[PET-OMat-S (machine-learned potential)] Pt3CoSi4 [Cm, #8]: G_H = 76.53 GPa, modulus of elasticity (Hill average) = 201.0 GPa, maximum phonon frequency at Γ (simulation cell) = 421.4 cm-1, VRH Poisson's ratio = 0.313, polycrystalline longitudinal sound velocity = 5.081 km s⁻¹, transverse acoustic velocity v_T in polycrystalline form = 2.650 km s⁻¹
[revTPSS] ZrSnS4 [P2/m, #10], isolated sheet, 1L: EA = 6.25 eV
[PBEsol] Bi2SeS2 [Pnma, #62]: K_0 = 38 GPa
[PBE] CsGeBr2Cl [Cm, #8]: ΔH_f = -1.29 eV/atom
[r2SCAN] rock-salt YN [Fm-3m, #225], (001)-oriented surface, 12.1 Å thick film: EA = 2.70 eV
[PBE] SrCaMg2O8 [P-1, #2]: harmonic mean of the directional hole effective masses = 1.397 mₑ
[PET-OMAD-S (machine-learned potential)] LaY3Al8 [P-4m2, #115]: V/N = 20.2 Å³/atom
[LAK] WMo2C3 [P-6m2, #187], neutral tungsten vacancy, 24-atom host supercell: average DOS within approximately ±0.4 eV of the Fermi level = 0.263 states/eV per atom
[LDA] Zr2N [P42/mnm], S substituting for N, 1 in 8: average DOS within approximately ±0.4 eV of the Fermi level = 0.506 states/eV per atom
[PBEsol] LaBr2Cl [Pm, #6]: static dielectric constant = 9.6
[PBEsol] Ti3CN2 [I4/mmm], (001) surface, 19.1 Å film: surface energy γ = 1.33 J m⁻²
[SevenNet-0 (machine-learned potential)] Ga5AlSb6 [P2], neutral Ga vacancy (site 3 of 3), 24-atom cell, from the pure elements: formation energy = 1.19 eV
[PBE] AlTaCSi [R3m, #160], (11-20)-oriented surface, 6.1 Å thick film: average DOS within approximately ±0.2 eV of the Fermi level = 0.424 states/eV per atom
[RPBE] BeSiCO [Pmm2, #25], phosphorus-on-carbon substitution, 1 in every 8 substituted: theoretical maximum gap around the Fermi energy = 0.360 eV, theoretical electronic gap between occupied and empty levels = 0.000 eV
[r2SCAN] WMo [Cmmm, #65]: average DOS within approximately ±0.2 eV of the Fermi level = 0.477 states/eV per atom
[Tersoff (force field)] CSi3 [P3m1]: V/N = 14.5 Å³/atom
[r²SCAN+D3(BJ)] beta-GaSe [P63/mmc, #194], isolated sheet, layer count 2: harmonic mean of the directional hole effective masses = 2.856 mₑ
[LDA] Sb2Se3 [Pnma]: harmonic mean of the directional hole effective masses = 0.387 mₑ
[r²SCAN+rVV10] Ga2Al2P3As [Cm], (010) surface, 5.9 Å film: ionisation energy = 5.71 eV
[LDA] Rh2CdPbGe2 [Cm, #8]: average DOS within approximately ±0.4 eV of the Fermi level = 0.481 states/eV per atom
[r2SCAN] hexagonal antiperovskite LiBa3N: length of lattice vector a = 8.272 angstrom, c = 6.872 angstrom [experimental value: a = 8.182, c = 6.922 Å (powder X-ray diffraction)]
[PBE] Sn3Si4 [R3m, #160]: ΔH_f = 0.19 eV/atom
[PBE+D3(BJ)] β-MoTe2: average DOS within approximately ±0.4 eV of the Fermi level = 0.361 states/eV per atom
[HSE06@PBE] beta-Sn3N4, (0001)-oriented surface, 5.2 Å thick film: theoretical E_g (direct) = 1.190 eV [experimental value: bulk Sn3N4 (γ, spinel, Fd-3m): band gap 1.6 eV (direct, approximate)]
[r2SCAN] MnFeNi [P3m1, #156], (11-20)-oriented surface, 4.9 Å thick film (remark: doubtful): vacuum work function = 4.50 eV
[PBE] Pt2NiCuAl4 [C2, #5], lead-on-platinum substitution (next to 8 Al, 2 Cu, 1 Ni and 3 Pt), 1 in every 8 substituted: length of lattice vector a = 5.760 angstrom, b lattice parameter = 12.28 angstrom, c = 3.254 angstrom, average distance from the dopant site to its 14 nearest neighbors = 2.972 angstrom, relative change in volume per atom = 4.498 %
[PBE] Al4P3As [Amm2, #38], mercury-on-aluminum substitution (next to 1 As and 3 P), 1 in every 16 substituted: length of lattice vector a = 3.921 angstrom, b lattice parameter = 7.896 angstrom, c = 11.25 angstrom, average distance from the dopant site to its 4 nearest neighbors = 2.576 angstrom, relative change in volume per atom = 1.246 %
[RPBE+D3] C [Fd-3m, #227], (111)-oriented surface, H-terminated 18.6 Å slab: ionisation energy = 3.35 eV
[r2SCAN] TiSn3S7Se, neutral selenium antisite on the sulfur site (site 3 of 5) in a sheet, 36-atom host supercell: EA = 5.95 eV
[HSE06+D3(BJ)] Ga2AlN3 [P63mc], neutral Ga vacancy (site 2 of 2), 48-atom cell (remark: doubtful): theoretical maximum gap around the Fermi energy = 1.188 eV [experimental value: Ga2AlN3 (alloy, P63mc): band gap 4.09 eV (film, photoluminescence peak)]
[PBE] MgCdSn2Se4 [Cmmm, #65], chlorine-on-selenium substitution (next to 1 Cd, 1 Mg and 4 Sn), x_Cl = 25%: length of lattice vector a = 8.416 angstrom, b lattice parameter = 12.15 angstrom, c = 4.138 angstrom, average distance from the dopant site to its 6 nearest neighbors = 3.084 angstrom, relative change in volume per atom = 5.079 %
[PBEsol] MgGeO3 [C2/m, #12], (100)-oriented surface, 12.4 Å thick film: ionisation energy = 7.91 eV